Computed values

MnCo2Al (space group Fm-3m) by HSE06 → electronic density of states near the Fermi level (within about 0.4 eV) 0.442 states/eV per atom, electron spin polarization in an energy window around E<sub>F</sub> -41.22 %, maximum site-projected spin moment 3.958 μ_B
L10 CoPt by r²SCAN → electronic density of states near the Fermi level (within about 0.4 eV) 0.831 states/eV per atom, electron spin polarization in an energy window around E<sub>F</sub> -64.21 %, maximum site-projected spin moment 2.170 μ_B [measured: ordered moment 1.7 μB (for Co, on a powder)]
Sc2Zn2Sn (space group P4/mbm), neutral Sc-on-Zn antisite, 30-atom cell by HSE06 → electronic density of states near the Fermi level (within about 0.4 eV) 0.381 states/eV per atom
La2AuAl7 (space group P4mm) by MS-PBEl → electronic density of states near the Fermi level (within about 0.4 eV) 0.373 states/eV per atom
AgCu7 (space group Cmmm), neutral C interstitial, 32-atom cell by HISS → electronic density of states near the Fermi level (within about 0.4 eV) 0.214 states/eV per atom
PdNi3Se6 (space group R3), neutral Ni vacancy (site 2 of 3), 30-atom cell by HSEsol → electronic density of states near the Fermi level (within about 0.4 eV) 0.429 states/eV per atom
Ga<sub>4</sub>AlAsSb<sub>4</sub> (space group R3m), cadmium on the aluminum site (CdAl), substituted fraction x = 1/4 by r²SCAN → electronic density of states near the Fermi level (within about 0.4 eV) 0.129 states/eV per atom
Ti<sub>3</sub>Au<sub>2</sub>In (space group P4/mmm), neutral antisite titanium on the indium sublattice (TiIn), cell size N<sub>atoms</sub> = 24 by r²SCAN → electronic density of states near the Fermi level (within about 0.4 eV) 0.758 states/eV per atom, electron spin polarization in an energy window around E<sub>F</sub> 13.75 %, maximum site-projected spin moment 1.004 μ_B
HfRhGe (space group P31m), gallium on the germanium site (GaGe) (next to 3 Hf and 6 Rh), substituted fraction x = 1/9 by r²SCAN → electronic density of states near the Fermi level (within about 0.4 eV) 0.534 states/eV per atom
Ca<sub>2</sub>IrO<sub>4</sub> (space group Cmmm), neutral antisite iridium on the calcium sublattice (IrCa), cell size N<sub>atoms</sub> = 28 by MS-B86bl → electronic density of states near the Fermi level (within about 0.4 eV) 0.360 states/eV per atom
MnN (manganese mononitride) (space group I4/mmm), gallium on the manganese site (GaMn), substituted fraction x = 1/16 by r²SCAN → electronic density of states near the Fermi level (within about 0.4 eV) 0.283 states/eV per atom, electron spin polarization in an energy window around E<sub>F</sub> 3.01 %, M<sub>tot</sub> per cell 3.516 μ_B, maximum site-projected spin moment 3.582 μ_B
Rh<sub>4</sub>ZnGe<sub>2</sub> (space group P4/mmm), lithium on the zinc site (LiZn), substituted fraction x = 1/4 by r²SCAN+rVV10 → electronic density of states near the Fermi level (within about 0.4 eV) 0.366 states/eV per atom
TiMoCu (space group P4/nmm) by optB88-vdW → electronic density of states near the Fermi level (within about 0.4 eV) 0.601 states/eV per atom
LaSn2Sb (space group P4/mmm), Cd substituting for Sb, 1 in 8 by HISS → electronic density of states near the Fermi level (within about 0.4 eV) 0.467 states/eV per atom
CaMg<sub>4</sub>Rh (space group Pmma), neutral oxygen interstitial (O<sub>i</sub>), cell size N<sub>atoms</sub> = 48 by HSEsol → electronic density of states near the Fermi level (within about 0.4 eV) 0.422 states/eV per atom
Ti<sub>4</sub>PdS<sub>8</sub> (space group C2/m) by GFN1-xTB (tight binding) → electronic density of states near the Fermi level (within about 0.4 eV) 1.833 states/eV per atom
Ba<sub>3</sub>AlSn<sub>2</sub>O<sub>9</sub> (space group P-3m1), neutral vacancy on the tin sublattice (VSn), cell size N<sub>atoms</sub> = 30 by HSE06 → electronic density of states near the Fermi level (within about 0.4 eV) 0.582 states/eV per atom
C15 YbRh<sub>2</sub>, neutral antisite rhodium on the ytterbium sublattice (RhYb), cell size N<sub>atoms</sub> = 24 by PBEsol (remark: doubtful) → electronic density of states near the Fermi level (within about 0.4 eV) 3.951 states/eV per atom, M<sub>tot</sub> per cell 3.359 μ_B
WAl<sub>5</sub> (space group P6<sub>3</sub>22), indium on the tungsten site (InW), substituted fraction x = 1/8 by mBEEF → electronic density of states near the Fermi level (within about 0.4 eV) 0.278 states/eV per atom
Li<sub>2</sub>HgHF<sub>6</sub> (space group C2/m) by r²SCAN+SOC → electronic density of states near the Fermi level (within about 0.4 eV) 0.230 states/eV per atom
Mg<sub>2</sub>MnCoNi<sub>4</sub>N<sub>2</sub> (space group I4/mmm) by SCAN (remark: not the ground state) → electronic density of states near the Fermi level (within about 0.4 eV) 0.505 states/eV per atom, electron spin polarization in an energy window around E<sub>F</sub> -22.20 %, maximum site-projected spin moment 3.304 μ_B
LiBa<sub>5</sub>Nb<sub>4</sub>O<sub>15</sub> (space group R-3m), sulfur on the oxygen site (SO) (site 1 of 3), substituted fraction x = 1/15 by r²SCAN → electronic density of states near the Fermi level (within about 0.4 eV) 0.149 states/eV per atom
A15 Nb<sub>3</sub>Ir by r²SCAN+SOC → electronic density of states near the Fermi level (within about 0.4 eV) 0.664 states/eV per atom
Sc<sub>8</sub>Si<sub>3</sub>Te<sub>4</sub>Se (space group R-3m) by HSE06 → electronic density of states near the Fermi level (within about 0.4 eV) 0.268 states/eV per atom
TiCuAl4 (space group I4/mmm), Hf substituting for Ti, 1 in 4 by r²SCAN → electronic density of states near the Fermi level (within about 0.4 eV) 0.726 states/eV per atom
Ti<sub>2</sub>CoPd (space group Cmmm) by r²SCAN+rVV10 → electronic density of states near the Fermi level (within about 0.4 eV) 1.099 states/eV per atom
Ti6N5 (space group C2/m) by PBEsol → electronic density of states near the Fermi level (within about 0.4 eV) 0.401 states/eV per atom
Ta<sub>4</sub>WMo<sub>3</sub> (space group Pmmm), neutral vacancy on the molybdenum sublattice (VMo) (site 2 of 2), cell size N<sub>atoms</sub> = 32 by r²SCAN → electronic density of states near the Fermi level (within about 0.4 eV) 0.808 states/eV per atom
WCrO4 (space group Cmmm), Sb substituting for W, 1 in 4 by r²SCAN+rVV10 (remark: not the ground state; doubtful: the cells may differ in a second way, such as a distortion that only some of them made, so their differences needn't come from the stated change) → electronic density of states near the Fermi level (within about 0.4 eV) 0.119 states/eV per atom, electron spin polarization in an energy window around E<sub>F</sub> 46.70 %, M<sub>tot</sub> per cell 13 μ_B
Ti<sub>5</sub>V<sub>3</sub>Al<sub>2</sub>N<sub>6</sub> (space group P3m1) by mBEEF → electronic density of states near the Fermi level (within about 0.4 eV) 0.522 states/eV per atom
Sc<sub>4</sub>InS<sub>2</sub> (space group P2<sub>1</sub>/m) by r²SCAN+SOC → electronic density of states near the Fermi level (within about 0.4 eV) 0.602 states/eV per atom
Ag<sub>3</sub>Sn (space group P6<sub>3</sub>/mmc) by r²SCAN-L → electronic density of states near the Fermi level (within about 0.4 eV) 0.271 states/eV per atom